DFT results

| formula | symmetry | system | measured | theory | theoretical smallest direct gap [eV] |
|---|---|---|---|---|---|
| rhombohedral Al4C3 | R-3m | +3.6% shear strain between [0001] and [11-20] | - | HLE17 | 2.622 |
| Hg2Zn2Se3Te | Cm, No. 8 | - | - | HSE06 | 0.731 |
| B4 zinc(II) oxide | - | (10-10)-plane biaxial strain: -2.25%, cell clamped out of plane | unstrained ZnO (P63mc): band gap = 3.2 eV (300 K) | PBEsol | 0.753 |
| Mg2CdZnTe4 | P-4m2, No. 115 | - | - | TASK | 2.896 |
| FeSeS | Pmn2_1, No. 31 | - | - | HSE06 | 2.520 |
| In5GaP5Sb | Pmm2, No. 25 | - | - | r2SCAN | 0.457 |
| InAlN2 | P3m1, No. 156 | +0.75% uniaxial deformation along [0001] | Al0.5In0.5N (alloy, wurtzite, P63mc): optical gap = 2.56 eV (film, sputtered on sapphire, degenerate n-type 10^20-10^21 cm-3, Burstein-Moss shifted) | r2SCAN | 0.969 |
| Cu2InGaTe4 | I-42m, No. 121 | under biaxial strain of +1% in the (001) plane | Cu2InGaTe4 (alloy, I-42d): band gap = 1.27 eV (film, optical absorption) | r²SCAN0 | 1.493 |